CaAg2S2 [P-3m1, No. 164], pressure: 5 GPa
functional: r2SCAN meta-GGA
conduction-band effective mass: 0.21 mₑ

PdAg3 [P63/mmc]
functional: DFT (PBEsol)
E_form: -0.04 eV/atom

Ru3Co4Sn2 [P-3m1], on the lattice of Fe3Co4Sn2
functional: r2SCAN meta-GGA
magnetic moment per atom: 0.61 μB per atom

K2BaIrO5 [Immm, No. 71], -0.5% (001) biaxial strain
functional: DFT (PBEsol)
mean atomic volume: 15.4 Å³/atom

RhNiCu2Al4 [Imma, No. 74]
functional: MN12-SX
density of electronic states g(E) within roughly 0.4 eV on either side of the Fermi level: 0.231 states/eV per atom

Ce2O2Cl5 [Cmmm, No. 65], -2.25% equibiaxial strain in (010), other strain components zero
functional: MS0
density of electronic states g(E) within roughly 0.2 eV on either side of the Fermi level: 0.601 states/eV per atom
E_strain: 14.24 meV per atom
average in-plane stress (σxx + σyy)/2 (tensile > 0): -3.798 GPa

Fe5Pt4Pd [Pmmm, No. 47], pressure: 8 GPa
functional: DFT (PBEsol)
largest Fe–ligand distance in the first coordination shell: 2.663 angstrom
relative volume variation: -3.178 %

Ag5Cu3 [I4mm, No. 107], -3% [100] uniaxial strain
functional: EAM (force field)
mean atomic volume: 15.1 Å³/atom

stishovite (SiO2)
functional: evGW0@r2SCAN
computed band gap: 8.77 eV
expt.: optical gap = 8.75 eV (single crystal, 290 K, optical absorption threshold)

Ag2ZnIn2S5 [Cm, No. 8]
functional: r2SCAN meta-GGA
E_form: -0.64 eV/atom

C16H12N2O8PtS4 [P-1, No. 2]
functional: rVV10
mean atomic volume: 11.2 Å³/atom
expt.: volume = 11.49 Å³/atom (173 K, diffraction)

GaInPAs [Pmm2]
functional: RPA@r2SCAN
E_form: -0.37 eV/atom